Computed values

ClCsFRb (P4mm, No. 99), +1% [110] uniaxial strain by DFT (PBE) => volume 35.8 Å³/atom
O8Si3Zr (Pm, No. 6) by MACE-MPA-0 (machine-learned potential) => formation energy -2.88 eV/atom
iron nickel boride FeNiB2 (Pmn21, No. 31), +1% (001) biaxial strain by DFT-LDA => energy relative to the unstrained cell 2.512 meV/atom, mean in-plane stress, positive in tension 5.224 GPa
LaLuO3 (P3m1) by SevenNet-l3i5 (machine-learned potential) => lowest optical phonon at the zone centre (negative if imaginary) 89.50 cm⁻¹
BiAlPAs (P3m1) by PET-OMAD-S (machine-learned potential) => formation energy -0.01 eV/atom
cubic SrTiO3 (Pm-3m), +4.5% biaxial strain in the (001) plane, other dimensions held by r2SCAN+D3(BJ) => lowest optical phonon at the zone centre (negative if imaginary) -288.7 cm⁻¹, mean electronic relative permittivity 5.782; vs experiment: unstrained SrTiO3 (Pm-3m): electronic permittivity = 6.2 (from n squared)
Sr2ZrRuO6 (I4/m), at 1.5 GPa by CHGNet 0.3.0 (machine-learned potential) => volume 13.3 Å³/atom
yttrium(III) selenide (R-3m, No. 166) by PBE+D3(BJ) => lowest optical phonon at the zone centre (negative if imaginary) 56.31 cm⁻¹
CN2Nb6 (P-3m1, No. 164), -3% (0001) biaxial strain by WC (remark: doubtful: the average over energy may be far from the value at the Fermi level itself, and can even change the other way) => density of states within about 0.2 eV of the Fermi level 0.467 states/eV per atom
tungsten chromium nitride W7CrN8 (P3m1, No. 156) by rSCAN => density of states within about 0.4 eV of the Fermi level 0.367 states/eV per atom
Pd4Au3Ag (C2/m), -1.5% biaxial strain in the (100) plane by DFT (PBE) (remark: doubtful) => energy relative to the unstrained cell 4.145 meV/atom
monoclinic Cu6Sn5, -1.5% (001) biaxial strain by DFT-LDA => density of states within about 0.4 eV of the Fermi level 0.311 states/eV per atom, energy relative to the unstrained cell 4.634 meV/atom, mean in-plane stress, positive in tension -2.882 GPa
potassium lanthanum zirconium oxide KLaZr2O6 (P4/mmm, No. 123) by r2SCAN meta-GGA => density 5.373 g/cm³, mean distance to the nearest neighbour 2.225 Å, lattice constant a 4.115 Å, lattice constant c 8.332 Å, mean distance from the Zr site to its 6 nearest neighbours 2.080 Å
Sr2ZnWO6 (P21/c), -0.75% uniaxial strain along [010] by DFT (PBEsol) => volume 12.4 Å³/atom; vs experiment: unstrained Sr2ZnWO6 (P21/c): volume = 12.52 Å³/atom (diffraction)
Ta3AlC2 (P63/mmc) by DFT (PBE) => formation energy -0.62 eV/atom
chalcopyrite copper gallium diselenide, -1.5% (001) biaxial strain by DFT (PBE) => energy relative to the unstrained cell 2.521 meV/atom, mean in-plane stress, positive in tension -1.212 GPa